Computed values

Formula & Symmetry & System & experiment & Theory & Remark & Result \\
\hline
hexagonal Mg₃BN₃ & - & - & - & optB88-vdW & - & calculated largest eigenvalue gap in the neighborhood of the Fermi level 1.423 eV; calculated gap between the highest occupied and lowest unoccupied levels 1.423 eV \\
AgNCO & #63 & Sc_Ag, 8.33% Sc-doped & undoped AgNCO (Cmcm): optical gap = 4.0 eV (optical) & DFT-HSE06 & - & calculated largest eigenvalue gap in the neighborhood of the Fermi level 2.452 eV; calculated gap between the highest occupied and lowest unoccupied levels 0.000 eV \\
Ga₇PAs₂Sb₄ & #44 & P_As[0] (site 1 of 2), 28-site supercell & - & HSE03 & - & calculated largest eigenvalue gap in the neighborhood of the Fermi level 0.640 eV; calculated gap between the highest occupied and lowest unoccupied levels 0.640 eV \\
AsS2 & P21 & Ru substituting for S (site 8 of 8), 1 in 16 & - & M06-2X & doubtful & calculated largest eigenvalue gap in the neighborhood of the Fermi level 2.874 eV; calculated gap between the highest occupied and lowest unoccupied levels 2.874 eV \\
Ti2NbVO8 & Immm & Zr substituting for Ti, 1 in 8 & - & r²SCAN0 & doubtful & calculated largest eigenvalue gap in the neighborhood of the Fermi level 3.442 eV \\
3C-SiC & #216 & Fe_Si, substituted fraction x = 1/27 & undoped SiC (beta, F-43m): band gap = 2.4 eV & WC & doubtful & calculated largest eigenvalue gap in the neighborhood of the Fermi level 0.719 eV \\
Cs2TlCl5 & I4mm & neutral Cs vacancy, 32-atom cell & - & DFT-HSE06 & - & calculated largest eigenvalue gap in the neighborhood of the Fermi level 3.096 eV; total spin moment per cell 1 μB; maximum site-projected spin moment 0.065 μB \\
ringwoodite (Mg₂SiO₄) & - & Sc_Mg, substituted fraction x = 1/8 & undoped Mg2SiO4 (forsterite, Pnma): band gap = 8.8 eV & DFT-HSE06 & - & calculated largest eigenvalue gap in the neighborhood of the Fermi level 4.807 eV; calculated gap between the highest occupied and lowest unoccupied levels 1.303 eV; total spin moment per cell 1 μB; maximum site-projected spin moment 0.483 μB \\